Computed values

compound  space group  system  functional  remark  result  expt.
Ti6CN5  P-3m1  -  PET-OMat-S (machine-learned potential)  -  elastic constant C44 173.1 GPa; Poisson's ratio (Hill average) 0.248; longitudinal speed of sound in a polycrystal 9.598 km/s; transverse speed of sound in a polycrystal 5.558 km/s; elastic Debye temperature 860.6 K  -
Mg3Hg3S5Te  P3m1, No. 156  -  PBEsol  -  bulk modulus 54 GPa  -
ordered Sn0.25Si0.75  R3m, No. 160  +1.6% biaxial strain in the (0001) plane  PBEsol on HSE06 bands+SOC  -  electron mobility at 300 K (normal to the strained plane) 142.5 cm²/(V s)  -
rhombohedral Bi2Te3  R-3m, No. 166  -1.2% uniaxial strain along [1-100]  rVV10  without LO-TO splitting  highest zone-center phonon frequency 134 cm⁻¹  unstrained Bi2Te3 (tetradymite, R-3m): highest zone-centre phonon = 134 cm⁻¹ (Raman spectroscopy)